Computed values

* PtSiCSn [No. 156], +1.5% biaxial strain in the (0001) plane: rev-vdW-DF2 volume 16.6 Å³/atom
* Gd<sub>3</sub>Zn<sub>6</sub>Ga<sub>2</sub> [No. 107]: PBE+U formation energy -0.33 eV/atom
* Mo<sub>2</sub>S<sub>3</sub>Se [No. 164]: r²SCAN+rVV10 calculated smallest direct gap 1.692 eV
* ZrTi<sub>3</sub>Si<sub>3</sub>Ge [No. 6]: DFT (PBE) formation energy -0.75 eV/atom
* ScTaPd6 [P4/mmm], +1.5% uniaxial strain along [001]: DFT-LDA (remark: doubtful) density of states within about 0.2 eV of the Fermi level 0.222 states/eV per atom
* PtCu5 [C2/m]: vdW-DF formation energy -0.08 eV/atom
* zinc-blende GaP: r2SCAN meta-GGA volume 20.6 Å³/atom [measured: volume = 20.24 Å³/atom (diffraction)]
* AgInBi [No. 44], -1% uniaxial strain along [010]: r²SCAN+rVV10 density of states within about 0.2 eV of the Fermi level 0.421 states/eV per atom, mean Fermi velocity 9.729 10⁵ m/s
* wurtzite AlSb: DFT (PBE) (remark: without LO-TO splitting) highest zone-center phonon 311 cm-1 [measured: AlSb (F-43m): highest zone-centre phonon = 319 cm⁻¹ (infrared reststrahlen reflectivity)]
* Cu<sub>3</sub>Mg [No. 164], at 2 GPa: DFT (PBE) density of states within about 0.2 eV of the Fermi level 0.299 states/eV per atom, mean Fermi velocity 9.513 10⁵ m/s
* Al<sub>3</sub>NP<sub>2</sub> [No. 156]: r²SCAN+rVV10 lowest optical phonon at the zone centre (negative if imaginary) 98.67 cm⁻¹
* GeTe, sheet: r2SCAN meta-GGA hole mass (harmonic mean over directions) 0.161 m_e
* TaW<sub>2</sub>CN<sub>2</sub> [No. 187]: DFT (PBEsol) resistivity times mean free path, ρλ (in the basal plane) 11.89 10⁻¹⁶ Ω m², resistivity times mean free path, ρλ (along c) 12.54 10⁻¹⁶ Ω m², Poisson's ratio (Hill average) 0.235, longitudinal speed of sound in a polycrystal 6.818 km/s, transverse speed of sound in a polycrystal 4.012 km/s, elastic Debye temperature 607.8 K
* GeTaCSn [Pmm2]: r²SCAN+rVV10 density of states within about 0.2 eV of the Fermi level 0.508 states/eV per atom, mean Fermi velocity 5.032 10⁵ m/s
* BiSbSTe<sub>2</sub>, sheet, +4.5% biaxial strain in its plane: HSE06@PBE (remark: doubtful) electron affinity 4.86 eV
* PdPt<sub>3</sub>Te<sub>4</sub> [No. 8], +1% biaxial strain in the (010) plane: DFT-LDA density of states within about 0.2 eV of the Fermi level 0.518 states/eV per atom, energy relative to the unstrained cell 1.326 meV/atom, mean in-plane stress, positive in tension 0.919 GPa